1. TaSi2 (tantalum disilicide) in P6/mmm: DFT-r2SCAN density 9.069 g/cm³, mean distance to the nearest neighbour 2.557 Å, lattice constant a 4.365 Å, lattice constant c 2.631 Å, shortest distance from Ta to another atom 2.631 Å; vs experiment: TaSi2 (C40, P6222): density = 9140 kg/m³
2. CuSe2O5 in C2/c: PBE0 (remark: not the ground state) calculated band gap 3.78 eV
3. AlBNAs in P3m1: optB88-vdW density of states within about 0.2 eV of the Fermi level 0.121 states/eV per atom
4. MoN (molybdenum mononitride) in P6_3/mmc, +1.6% biaxial strain in (0001), no Poisson relaxation: DFT-PBEsol density of states within about 0.2 eV of the Fermi level 0.399 states/eV per atom, energy relative to the unstrained cell 13.04 meV/atom, mean in-plane stress, positive in tension 12.79 GPa
5. Pb2AlTaO6 in P4/mmm: DFT-r2SCAN volume 12.1 Å³ per atom
6. Al2B3N5 in C2, +3% biaxial strain in the (001) plane, other dimensions held: PET-OMAD-S (machine-learned potential) energy relative to the unstrained cell 26.97 meV/atom, mean in-plane stress, positive in tension 18.02 GPa
7. wurtzite gallium arsenide in P6_3mc, uniaxial [11-20] strain of +2.4%: DFT-PBE lattice constant a 4.069 Å, lattice constant c 6.680 Å, density 4.940 g/cm³, mean distance to the nearest neighbour 2.496 Å, shortest distance from Ga to its first shell of neighbours 2.496 Å, longest distance from Ga to its first shell of neighbours 2.517 Å; vs experiment: unstrained GaAs (P63mc): a = 3.989, c = 6.564 Å (powder); unstrained GaAs (zincblende, F-43m): density = 5.32 g/cm³ (300 K)
8. filled skutterudite LaFe4P12, -1% (001) biaxial strain: vdW-DF2 (remark: doubtful) density of states within about 0.4 eV of the Fermi level 0.288 states/eV per atom
9. monoclinic LiYO2 in P21/c, -3.6% uniaxial strain along [010]: DFT-PBEsol longest distance from Y to its first shell of neighbours 2.333 Å, mean transverse strain 1.396 %
10. B2NP in P3m1: DFT (LDA) calculated band gap 0.36 eV
11. In3AlP3Sb in Amm2: DFT (LDA) volume 20.7 Å³ per atom
12. Ti2CN in P4/mmm, uniaxial [100] strain of +1%: DFT-PBE density of states at the Fermi level 0.323 states/eV per atom, mean Fermi velocity 5.908 10⁵ m/s, energy relative to the unstrained cell 1.449 meV/atom, uniaxial stress, positive in tension 4.541 GPa
13. ordered RuSn0.25Si0.75 in R3: DFT-PBE formation energy -0.39 eV per atom
14. InAl5As6 in P31m: PBEsol+D3 formation energy -0.41 eV per atom
15. Nb2W3C2N3 in Pm: TPSS density of states within about 0.2 eV of the Fermi level 0.189 states/eV per atom
16. RuRhNiAl3 in P4mm: DFT-PBEsol (remark: doubtful) Drude plasma energy (along c) 3.865 eV
17. ordered Hf0.75Zr0.25Se2 in P2/m, +1.5% biaxial strain in (100), no Poisson relaxation: DFT (LDA) calculated smallest direct gap 0.398 eV
18. Al2B2N3P in Pmm2: DFT (LDA) volume 11.9 Å³ per atom
19. MoZrSe4, two-dimensional crystal: PET-MAD-S 1.6 (machine-learned potential) formation energy -1.00 eV per atom
20. ordered Ge0.125Si0.875 in Pm: DFT-r2SCAN volume 20.4 Å³ per atom
21. CsPbHBr2 in P4/mmm: PBE+D3 volume 34.8 Å³ per atom
22. K2PdF6 in Fm-3m: HSE06@PBE calculated smallest direct gap 4.415 eV
23. Cd3Zn3C2Te2 in Cmm2: rSCAN (remark: doubtful: it includes the strain energy of another functional's geometry) formation energy 0.40 eV per atom
24. La3Ti2N3O4 in I-4m2, -4.5% biaxial strain in the (001) plane, other dimensions held: CHGNet 0.3.0 (machine-learned potential) energy relative to the unstrained cell 69.70 meV/atom, mean in-plane stress, positive in tension -21.81 GPa
25. cuprite copper(I) oxide, [110] axis strained by +4.5%, remaining dimensions unchanged: GW (G0W0 from PBE) calculated smallest direct gap 1.167 eV; vs experiment: unstrained Cu2O (Pn-3m): band gap = 2.1 eV (direct)
26. CuInF4 in Cmmm: DFT-PBE (remark: without LO-TO splitting) highest zone-center phonon 367 cm⁻¹
27. corundum-type Mg4Ta2O9, -2.4% (11-20) biaxial strain: DFT-r2SCAN volume 10.4 Å³ per atom; vs experiment: unstrained Mg4Ta2O9 (P-3c1): volume = 10.82 Å³/atom (diffraction)
28. Cd3MgSe3Te in P3m1, uniaxial [11-20] strain of +0.5%: DFT-PBEsol calculated band gap 0.59 eV
29. Sr2MnFeO6 in P4/mmm, -1.6% (100) biaxial strain: DFT-PBEsol lattice constant c 3.723 Å, density 5.921 g/cm³, mean distance to the nearest neighbour 2.032 Å, shortest distance from Mn to its first shell of neighbours 1.861 Å, longest distance from Mn to its first shell of neighbours 1.899 Å, strain normal to the (100) plane 1.025 %
30. Ba2BiTaO6 in Pmm2: rev-vdW-DF2 density 7.154 g/cm³, mean distance to the nearest neighbour 2.137 Å, lattice constant a 4.075 Å, lattice constant b 7.990 Å, lattice constant c 5.422 Å, mean distance from the Ba site to its 6 nearest neighbours 2.804 Å
31. ordered In0.5Ga0.5N in P-4m2, uniaxial [001] strain of +4.5%: DFT-r2SCAN lowest optical phonon at the zone centre (negative if imaginary) 146.4 cm⁻¹
32. Sn5O6 in P2_1/c, uniaxial [001] strain of +1%: PBE+D3(BJ) volume 17.5 Å³ per atom